Within r2SCAN+D4, orthorhombic Li3InO2 (Cmme) is found to have a density of states within about 0.4 eV of the Fermi level of 0.141 states/eV per atom.

Within LDA, a sheet of VNbS4 (+1% uniaxial strain along a shortest lattice vector) is found to have a net magnetic moment of 0.00 μB per atom.

Within PBE, monoclinic NiIr2HfSi4 (Pm) (-1.6% (010) biaxial strain) is found to have a calculated band gap of 0.00 eV.

Within PW91, rhombohedral NiMgO2 (R-3m) (+1.2% (0001) biaxial strain) (remark: doubtful) is found to have a hole mass (harmonic mean over directions) of 4.211 m_e.

Within LDA, orthorhombic ZrSi2O6 (C222) is found to have a calculated smallest direct gap of 5.163 eV.

When GaP (F-43m) is measured, the volume is 20.24 Å³/atom (diffraction). wurtzite gallium monophosphide (P63mc) was studied in PBEsol, where its volume equals 20.1 Å³ per atom.

Heusler SnFe2Ti (-0.8% (001) biaxial strain) was studied in r2SCAN (remark: without LO-TO splitting), where its highest zone-center phonon frequency equals 285 cm⁻¹.

Within HSE06@PBE, orthorhombic HfZrSr2O6 (Amm2) is found to have a calculated smallest direct gap of 5.743 eV.

Within PBEsol+D3(BJ), orthorhombic Zn2C (Pnnm) (same cell size and shape as Cu2C) is found to have a density of states within about 0.2 eV of the Fermi level of 0.087 states/eV per atom.

Sr2ScTaO6 (C2/m) was studied in PBE, where its mean distance from the Sc site to its 6 nearest neighbours equals 2.114 Å.

wurtzite SiGe (P63mc) was studied in PBEsol, where its lattice constant a equals 3.900 Å, its lattice constant c equals 6.442 Å, its density equals 3.942 g/cm³ and its mean distance to the nearest neighbour equals 2.393 Å.

Within PBEsol, Sr10Ge3Si3 (F222) (+1.5% biaxial strain in the (100) plane) is found to have a lattice constant a of 11.24 Å, a lattice constant b of 11.50 Å, a lattice constant c of 15.91 Å, a density of 3.807 g/cm³, a mean distance to the nearest neighbour of 3.092 Å and a shortest distance from Sr to its first shell of neighbours of 3.224 Å.

Within PBEsol, trigonal ZnAgYP2 (P3m1) (same cell size and shape as LaAgZnP2) is found to have a shear modulus (Hill average) of 36.12 GPa, a Young's modulus (Hill average) of 91.60 GPa, an elastic constant C11 of 131.8 GPa, an elastic constant C12 of 34.07 GPa and an elastic constant C13 of 35.96 GPa.

Within PBE+U, triclinic V3MnSrO10 (P-1) is found to have a calculated gap between filled and empty bands at the mesh's k-points, which can be wider than the band gap (0 if under 0.1 eV) of 0.97 eV.

When In2O3 (Ia-3) is measured, the formation enthalpy is -927.4 kJ/mol (298 K). Within r2SCAN+D3(BJ), In2O3 (Pnma) (remark: doubtful: it includes the strain energy of another functional's geometry) is found to have a formation energy of -1.68 eV per atom.

Within r2SCAN+rVV10, trigonal Ga8TeSe7 (P3m1) (-2.4% (0001) biaxial strain) is found to have a calculated band gap of 0.62 eV.

Within PBE+U, trigonal MnBa3Ge5O14 (P321) is found to have a lattice constant a of 8.636 Å and a lattice constant c of 5.428 Å.

Measurements on PbTh (I41/amd) find a volume of 29.15 Å³/atom (diffraction). rhombohedral PbTh (R-3m) was studied in PET-MAD-S 1.6 (machine-learned potential), where its volume equals 30.6 Å³ per atom.

Within LDA, hexagonal MoSSe (P63mc) is found to have a volume of 18.2 Å³ per atom.

Within HSEsol, tetragonal lithium orthoantimonate (I4/mmm) (+2.4% (001) biaxial strain) is found to have a calculated smallest direct gap of 3.673 eV.

Experiment gives BiSbTe3 (alloy, R-3m) a highest zone-centre phonon of 155.5 cm⁻¹ (Raman). Within PET-MAD-S 1.6 (machine-learned potential), monoclinic BiSbTe3 (C2) (remark: doubtful: it relaxed to a cell whose proportions differ from the given one's by over 8%; without LO-TO splitting) is found to have a highest zone-center phonon frequency of 167 cm⁻¹.

ScLaBiFeO6 (R3) (+1.5% uniaxial strain along [0001]) was studied in PBEsol (remark: not the ground state), where its largest spin moment on one atom equals 3.665 μB, its energy relative to the unstrained cell equals 0.888 meV/atom and its uniaxial stress, positive in tension equals 1.505 GPa.

In experiments on unstrained Se (P3221), the smallest direct gap is 1.95 eV (at an unstated temperature). Within GLLB-SC, t-elemental selenium (uniaxial strain ε = -0.75% along [11-20]) is found to have a calculated smallest direct gap of 1.652 eV.

Within PBE, tetragonal Al3P2As (I-4m2) (remark: doubtful) is found to have a mean electron effective mass of 0.34 electron masses.

As measured, Co (Fm-3m) has a bulk modulus of 187 GPa (fcc). cubic cobalt metal (Fm-3m) was studied in r2SCAN, where its bulk modulus equals 214 GPa.

tetragonal tin monophosphide (I4mm) was studied in PET-MAD-S 1.6 (machine-learned potential), where its volume equals 22.4 Å³ per atom.

Within PET-OMat-S (machine-learned potential), monoclinic Ti2CoRuSi8 (P2/m) is found to have a shear modulus (Hill average) of 63.37 GPa, a Young's modulus (Hill average) of 163.2 GPa, a Poisson's ratio (Hill average) of 0.288, a longitudinal speed of sound in a polycrystal of 6.976 km/s, a transverse speed of sound in a polycrystal of 3.809 km/s and an elastic Debye temperature of 510.3 K.

tetragonal ScGa2InN4 (P-42m) (uniaxial strain ε = -2% along [100]) was studied in PBEsol, where its energy relative to the unstrained cell equals 1.552 meV/atom and its uniaxial stress, positive in tension equals -1.781 GPa.

HfNb2N3 (P4/mmm) was studied in r2SCAN, where its density of states within about 0.4 eV of the Fermi level equals 0.435 states/eV per atom.

Within RPBE, tetragonal NbTiO4 (I-4m2) (+1.2% (001) biaxial strain) is found to have a density of states within about 0.2 eV of the Fermi level of 0.562 states/eV per atom, a spin polarisation near the Fermi level of 72.75 % and a largest spin moment on one atom of 0.465 μB.

monoclinic Ga8ScK (C2/m) was studied in PBEsol, where its volume equals 19.7 Å³ per atom.

An ultrathin sheet of ReMo2WS8 (biaxial in-plane strain ε = -1.2%) was studied in PBE, where its density of states within about 0.2 eV of the Fermi level equals 0.408 states/eV per atom, its energy relative to the unstrained cell equals 3.595 meV/atom and its mean in-plane stress, positive in tension equals -1.500 N/m.